Within DFT (r2SCAN), Li2O (Pnma) is found to have a volume of 7.6 Å³/atom. As measured, Li2O (Fm-3m) has a volume of 8.18 Å³/atom (diffraction).

Within r2SCAN+rVV10 with HSE06 band edges, a F-for-Te substitution in Cd4 S1 Se1 Te2 (I-42m) (growth conditions most conducive to defect formation) is found to have a formation energy with Fermi level at valence band top (charge +1) of 0.15 eV, a formation energy with Fermi level at valence band top (charge 0) of 1.48 eV and a formation energy with Fermi level at valence band top (charge -1) of 2.35 eV.